Computed values

Formula  Symmetry  Case  Theory  Atomic volume [Å3/atom]  experiment
Hf1 Ni2 Si2  I4/mmm  -  DFT (PBEsol)  13.2  -
delafossite CuRhO$_2$  -  -  PET-OMat-S (machine-learned potential)  12.0  volume 11.71 Å³/atom (diffraction)
HfSnTiN3  I4mm  -  DFT (PBEsol)  11.6  -
Al1 Ba1 H1 Si1  P3m1  -  PET-MAD-S 1.6 (machine-learned potential)  21.1  -
Ag1 Cu2 Ir1  P3m1  -  DFT (PBE)  14.2  -
F1 K1  Fm$\bar{3}$m  (001) biaxial strain, ε = -1.5%  PET-OMat-S (machine-learned potential)  19.5  unstrained F1 K1 (Fm-3m): volume 19.11 Å³/atom (diffraction)
C1 N2 Nb1 Ta2  P$\bar{6}$m2  -  PET-MAD-S 1.6 (machine-learned potential)  11.1  -
Al1 As2 B1  R3m  -  DFT (PBEsol)  18.2  -
ordered Si$_{0.875}$Ge$_{0.125}$  P$\bar{4}$3m  -  PET-OMAD-S (machine-learned potential)  20.3  -
N1 Nb1 Ru1  P4/nmm  -  PET-OMat-S (machine-learned potential)  12.3  -
D022 VAl$_3$  -  at 3 GPa  DFT-LDA  13.8  -
Re1 W3  P4$_2$/mmc  -  DFT (PBEsol)  15.6  -
α-quartz SiO2  P3121  +3% biaxial strain in the (0001) plane  non-SCC DFTB (tight binding)  13.0  unstrained SiO2 (P3221): volume 12.57 Å³/atom (diffraction)
ordered Hg$_{0.5}$Mg$_{0.5}$Se$_{0.5}$Te$_{0.5}$  Pmm2  -  DFT (PBEsol)  30.6  -
Cu2 Ru1  I4/mmm  -  PET-OMat-S (machine-learned potential)  12.6  -
Pt  -  (001) biaxial strain, ε = +3%  EAM (force field)  15.1  unstrained Pt (Fm-3m): volume 15.08 Å³/atom (diffraction)
zinc-blende GaAs  F-43m  at 2 GPa  r2SCAN meta-GGA  22.3  GaAs (F-43m) at ambient pressure: volume 22.59 Å³/atom (diffraction)
B6 Hf2 V1  R$\bar{3}$m  -  DFT (PBEsol)  9.1  -
α-Ti  P6$_3$/mmc  (0001) biaxial strain, ε = -1.2%  spline MEAM (force field)  17.1  unstrained Ti (P63/mmc): volume 17.66 Å³/atom (diffraction)
CaIrSi3  I4mm  -  PET-MAD-S 1.6 (machine-learned potential)  17.4  -
rock-salt LaSb  Fm-3m  -  DFT (PBE)  35.1  volume 34.17 Å³/atom (diffraction)
Cu2O  Pn-3m  at 20 GPa  r2SCAN meta-GGA  11.4  Cu2O (Pn-3m) at ambient pressure: volume 12.96 Å³/atom (diffraction)
zinc-blende BP  F-43m  +0.8% uniaxial strain along [001]  PET-MAD-S 1.6+D3(BJ) (machine-learned potential)  11.6  unstrained BP (F-43m): volume 11.77 Å³/atom (diffraction)
B1 N1  Fmm2  (010) biaxial strain, ε = -1%  GFN1-xTB (tight binding)  9.1  unstrained B1 N1 (F-43m): volume 5.91 Å³/atom (diffraction)
α-GeTe  R3m  -  DFT (PBEsol)  26.0  GeTe (Fm-3m): volume 26.81 Å³/atom (diffraction)
tetragonal SiS$_2$  I$\bar{4}$2d  (001) biaxial strain, ε = -1.5%  r2SCAN meta-GGA  22.0  unstrained SiS2 (I-42d): volume 21.34 Å³/atom (diffraction)
ordered Ge$_{0.75}$Si$_{0.25}$  P$\bar{4}$m2  -  GFN1-xTB (tight binding)  23.7  -
CaC2-type LaC$_2$  -  -  DFT (PBEsol)  16.5  volume 16.95 Å³/atom (diffraction)
rock-salt NaF  Fm$\bar{3}$m  at 4.5 GPa  DFT (PBEsol)  11.5  NaF (Fm-3m) at ambient pressure: volume 12.44 Å³/atom (303 K, diffraction)
Bi1 Li2 Na1  Fm$\bar{3}$m  -  r2SCAN meta-GGA  21.2  -
Al  -  -  r2SCAN meta-GGA  15.9  volume 16.41 Å³/atom (diffraction)
Au1 Ge1 Sc1  P6$_3$mc  at 5 GPa  PET-OMat-S (machine-learned potential)  18.2  Au1 Ge1 Sc1 (P63mc) at ambient pressure: volume 18.34 Å³/atom (diffraction)